DFT results

According to SevenNet-0 (machine-learned potential), cubic MgF2 in Pa-3 (at p = 20 GPa) has a mean atomic volume of 9.0 Å3/atom. When MgF2 (P42/mnm) at ambient pressure is measured, the volume is 10.88 Å³/atom (diffraction).

At the RPBE level, trigonal Ag2CuIn in P3m1 shows a mean atomic volume of 18.9 Å3/atom.

According to PBE+D3(BJ), ScB3N4 in Imm2 has a mean atomic volume of 10.4 Å3/atom.

At the PW91 level, GaAl3O6 in Cm (+1.6% uniaxial strain along [001]) shows a mean atomic volume of 10.1 Å3/atom.

According to PET-MAD-S 1.6+D3(BJ) (machine-learned potential), marcasite-type RuP2 in Pnnm has a mean atomic volume of 14.3 Å3/atom. Measurements on it find a volume of 14.42 Å³/atom (diffraction).

At the PBE+D3(BJ) level, trigonal MoReS4 in P-3m1 (at p = 4 GPa) shows a mean atomic volume of 16.0 Å3/atom.

According to PBE, rhombohedral ordered Si0.5Ge0.5 in R-3m ((10-10)-plane biaxial strain: +3%) has a mean atomic volume of 23.1 Å3/atom.

According to r2SCAN, orthorhombic CuGaS2 in Fdd2 has a mean atomic volume of 18.6 Å3/atom. In experiments on CuGaS2 (I-42d), the volume is 18.75 Å³/atom (diffraction).

At the PBE level, cubic Sr2AlSbO6 in Fm-3m shows a mean atomic volume of 12.1 Å3/atom.

At the WC level, orthorhombic SiO2 in Ima2 ((001)-plane biaxial strain: +1%) shows a mean atomic volume of 17.7 Å3/atom. Experimentally, unstrained SiO2 (P3121) has a volume of 12.62 Å³/atom (diffraction).

At the SevenNet-l3i5 (machine-learned potential) level, ZrTi3S8 in C222 shows a mean atomic volume of 20.5 Å3/atom.

At the PBE level, orthorhombic RuNbO4 in Cmmm (at p = 10 GPa) shows a mean atomic volume of 11.0 Å3/atom.

At the LDA level, InSbSTe2 in R3m shows a mean atomic volume of 27.3 Å3/atom.

According to r2SCAN, Ba3Sn2Te7 in I4/mmm (at 2 GPa) has a mean atomic volume of 36.1 Å3/atom.

According to PET-OMAD-S (machine-learned potential), lonsdaleite Si has a mean atomic volume of 20.0 Å3/atom. Measurements on Si (Fd-3m) find a volume of 20.02 Å³/atom (298 K, diffraction).

At the r2SCAN level, trigonal HfTiVN3 in P-3m1 shows a mean atomic volume of 9.9 Å3/atom.

At the PBEsol level, MgO in Fm-3m shows a mean atomic volume of 9.4 Å3/atom. As measured, it has a volume of 9.34 Å³/atom (diffraction).

At the PBEsol level, tetragonal Lu6ZnInC2 in P4/mmm shows a mean atomic volume of 20.8 Å3/atom.

At the PBE level, tetragonal La2LuAlO6 in P4/mmm shows a mean atomic volume of 13.3 Å3/atom.

According to PBEsol, trigonal SnSi5 in P3m1 has a mean atomic volume of 22.2 Å3/atom.

According to SevenNet-0 (machine-learned potential), tetragonal ordered W0.75Mo0.25Ge0.25Si1.75 in I4mm has a mean atomic volume of 13.9 Å3/atom.

At the PBEsol level, tetragonal SnBiSbTe4 in I-4m2 shows a mean atomic volume of 33.6 Å3/atom.

At the rVV10 level, trigonal ZrSnTe4 in P-3m1 ((0001)-plane biaxial strain: -0.5%) shows a mean atomic volume of 32.5 Å3/atom.

According to PBE, Sc2AlGaP4 in P4/mmm has a mean atomic volume of 18.2 Å3/atom.

At the optB88-vdW level, TaWSe4 in C2/m (+3% biaxial strain in the (100) plane) shows a mean atomic volume of 23.2 Å3/atom.

According to PBEsol, BaHgPb in C2/m (+3% biaxial strain in the (001) plane) has a mean atomic volume of 33.3 Å3/atom.

At the r2SCAN level, cubic MnSe in Fm-3m (remark: not the ground state) shows a mean atomic volume of 20.4 Å3/atom. When MnSe (Fm-3m) is measured, the volume is 20.66 Å³/atom (diffraction).

According to RPBE, Al3PSb2 in I-4m2 has a mean atomic volume of 27.4 Å3/atom.

At the r2SCAN level, orthorhombic SnWO5 in Pmc21 ([001] axis strained uniaxially by +1%) shows a mean atomic volume of 15.9 Å3/atom.

At the SevenNet-0 (machine-learned potential) level, monoclinic Ta5TiC6 in C2/m ((001)-plane biaxial strain: -2.4%) shows a mean atomic volume of 10.8 Å3/atom.

At the PBE level, orthorhombic ScSbO4 in Cmmm shows a mean atomic volume of 12.3 Å3/atom.

At the PBE+D3(BJ) level, triclinic YTaBr2Cl6 in P1 ([001] axis strained uniaxially by -0.5%) shows a mean atomic volume of 29.3 Å3/atom.